1. wurtzite MgO (#186), In substitutional on Mg (InMg), 1 out of 18: PBEsol substitution energy 3.92 eV
2. ferroelectric orthorhombic ZrO₂ (100), 5.3 Å thick layer: PBE electron affinity 3.50 eV; vs experiment: ZrO2 (phase not stated): electron affinity 2.4 eV
3. 4H-SnS₂, 2D sheet, 3 layers thick: RPBE+D3 calculated band gap 1.44 eV; vs experiment: bulk SnS2 (4-layer polytype, P63mc): band gap 2.22 eV (optical absorption)
4. diamond cubic Si (111), hydrogen-terminated film, 6.3 Å thick: PBEsol surface energy relative to the bulk and H2 molecules 0.149 J/m²
5. ordered In₀.₂Ga₀.₈Sb (#8), neutral Ga vacancy (VGa) (site 4 of 4), supercell of 30 atoms: PBEsol mean outward shift of the defect site's first shell of neighbours -0.491 Å, largest shift of a host atom 1.969 Å
6. 2H-AlP (10-10), 10.0 Å thick layer: HSE06@PBE electron affinity 3.60 eV
7. WRuSi (#157), neutral W-on-Si antisite defect (WSi) (3-fold site), supercell of 27 atoms: rev-vdW-DF2 (remark: doubtful: the average over energy may be far from the value at the Fermi level itself, and can even change the other way) density of states within about 0.4 eV of the Fermi level 0.790 states/eV per atom
8. CsCdBr3 (P63/mmc), In substituting for Cd, 1 in 6: WC calculated widest gap near the Fermi level 1.742 eV, calculated gap between filled and empty levels 0.161 eV; vs experiment: undoped CsCdBr3 (P63/mmc): optical gap 4.1 eV (experimental value quoted from earlier work)
9. Fe₃CoPdNi (#38): PET-OMat-S (machine-learned potential) volume 12.1 Å³/atom
10. Ni₂Zn₂SbAs (#99), Si substitutional on As (SiAs), 1 out of 4: PET-OMAD-S (machine-learned potential) substitution energy 0.01 eV
11. kesterite-type Cu₂ZnSnS₄, neutral Zn vacancy (VZn), supercell of 32 atoms: LDA (remark: doubtful: the moment doesn't fit the electron count, so bands are partly filled on this k-mesh) net spin moment of the cell 0.545 μB, largest spin moment on one atom 0.041 μB
12. TiGe₂O₆ (#5): SevenNet-l3i5+D3(BJ) (machine-learned potential) (remark: doubtful: the cell and its end members may not have kept one structure) energy of mixing from TiO2 and GeO2 in the P3221 structure -4.712 meV/atom
13. CsCl-type CsI (Pm-3m), (110) surface, 16.5 Å film: PBE mean distance to the nearest neighbour 4.001 Å, distance between the film's outermost nuclei 13.19 Å, shortest distance between two atoms 3.965 Å
14. W₃Se₅S, 2D sheet: LDA calculated band gap 1.65 eV
15. MoSSe (#186), 2D sheet, 1L nanosheet: PET-MAD-S 1.6+D3(BJ) (machine-learned potential) cleavage energy 0.45 J/m2
16. HfPdSi (Pnma), (010) surface, 5.8 Å film: PBEsol surface energy 2.53 J/m2
17. YTaMoW₃ (#160): MACE-MPA-0 (machine-learned potential) shear modulus (Hill average) 66.08 GPa, Young's modulus (Hill average) 179.2 GPa, highest zone-centre vibration of the computed cell 202.0 cm⁻¹, energy of mixing from YTaW4 and YTaMo4 in the F-43m structure 3.040 meV/atom, Poisson's ratio (Hill average) 0.356, longitudinal speed of sound in a polycrystal 4.646 km/s
18. rutile-type SiO₂, Ag substitutional on Si (AgSi), 1 out of 8: PBEsol substitution energy 10.60 eV
19. pyrite-type NiS2 (Pa-3), Se substituting for S, 6.25% Se: PBEsol lattice constant a 5.542 Å, mean distance from the doped site to its 4 nearest neighbours 2.351 Å, change in volume per atom 1.170 %
20. Hg2ZnTe3 (Imm2), (010) surface, 13.7 Å film: MACE-MPA-0 (machine-learned potential) surface energy 0.09 J/m2
21. CdSnPAs (11-20) (#160), 8.5 Å thick layer: PBE (remark: doubtful: it includes the strain energy of another functional's geometry) surface energy 0.33 J/m2
22. B2 ScRh (110) (#221), 6.8 Å thick layer: PBEsol (remark: doubtful) work function 4.11 eV
23. Ge₂N₂O, thin (110)-oriented layer, ≈9 Å thick, N → As substitution at the outermost N sites: PBE mean distance to the nearest neighbour 1.887 Å, height between the outermost atoms 9.237 Å, distance from a replaced site to the nearest atom of the rest of the film 2.439 Å
24. CuIn₂O₄ (#227), neutral native In interstitial (Inᵢ), supercell of 28 atoms: PBE largest shift of a host atom 0.932 Å